- In5P3As2 (Cm), -1.5% uniaxial strain along [001]: HSE06 calculated bandgap energy 0.91 eV; vs observed: In5P3As2 (alloy, F-43m): band gap = 0.93 eV (film, 4 K, photoluminescence)
- RhCu₂Al₃ (Fmm2), at 10 GPa: RPBE calculated bandgap energy 0.00 eV
- SbNbAs2Cl2 (P3m1), on the lattice of SbNbP2Cl2: r2SCAN calculated bandgap energy 0.00 eV
- tetragonal BTO, +2% (001) biaxial strain, out-of-plane dimension fixed: HSE06 calculated bandgap energy 3.24 eV; vs observed: unstrained BaTiO3 (perovskite, P4mm): band gap = 3.22 eV
- TaVO₅ (Pmn2₁), (100)-plane biaxial strain: -1.5%: AM05 calculated bandgap energy 1.62 eV
- TiSiC₂ (P6₃mc), at 4 GPa: HSEsol calculated bandgap energy 1.60 eV
- BaPbTi₂O₆ (P4/mmm), fixed BaPbHf₂O₆ cell: PBEsol calculated bandgap energy 1.58 eV
- silicon carbide (P3m1): PBE calculated bandgap energy 0.54 eV; vs observed: SiC (phase not stated): band gap = 2.3 eV (298 K, one of two polymorphs)